[LDA] ZrMoWO₈ (Cm), pressure: 6 GPa: hole effective mass m_h* harmonically averaged over directions = 1.759 m0
[HSE06] Sc3CuSiS7 (P63), +2.25% shear strain between [1-100] and [11-20]: calculated VBM–CBM gap = 2.60 eV
[HSE06] ScBiIn₂O₆ (P6̄m2), lattice fixed to that of YBiIn₂O₆: mean nearest-neighbor separation = 2.172 Å, average Sc-site bond length (6 nearest neighbors) = 2.283 Å
[r²SCAN+D3(BJ)] TiSe₂ (R3̄m), (0001)-plane biaxial strain: +2.4%: cell volume per atom = 23.3 Å3/atom [lab value: unstrained TiSe2 (P-3m1): volume = 21.80 Å³/atom (diffraction)]
[PBEsol] Zr₄ZnCdS (P1̄): N(E) within ~0.4 eV of E_F = 0.897 states/eV per atom
[r2SCAN] TaV2 (Cmmm), +1.6% uniaxial strain along [100]: longest center-to-vertex distance in the Ta coordination polyhedron = 3.127 Å, mean transverse strain ε_trans = -0.631 %
[PBEsol] Y₄AgAuZn₂ (Pmm2): N(E) within ~0.2 eV of E_F = 0.767 states/eV per atom
[r²SCAN+D3(BJ)] VW₃Se₈ (Pmm2), (010)-plane biaxial strain: -0.5%: cell volume per atom = 20.2 Å3/atom
[HSE06] Ag2InBiI6 (R3), on the lattice of K2InBiI6: electron effective mass m* = 0.49 m0
[PBEsol] URh₂Si₂ (Fmmm), +2.25% (110) biaxial strain, out-of-plane dimension fixed: mean nearest-neighbor separation = 2.538 Å, shortest Si nearest-neighbour distance = 2.401 Å, longest center-to-vertex distance in the Si coordination polyhedron = 2.420 Å
[TASK] C4Br4S3 (P-1), at 1 GPa: calculated direct band gap = 2.044 eV
[rev-vdW-DF2] W₂VSnS₈ (P3m1): formation energy from the elements = -0.64 eV atom⁻¹
[PBEsol] Ca₂Ni₄AgAs₃ (P4̄m2): softest optical mode frequency at q = 0 (negative if unstable) = 60.57 cm⁻¹
[r2SCAN] InGa₄As₃P₂ (R3m): electron effective mass m* = 0.07 m0
[PBEsol] Cu2ZnGeSTe3 (Cm): formation energy from the elements = -0.20 eV atom⁻¹
[HSE06] Ba₂GaNbO₆ (P4/mmm), -1.6% strain applied along the [100] axis: softest optical mode frequency at q = 0 (negative if unstable) = -145.9 cm⁻¹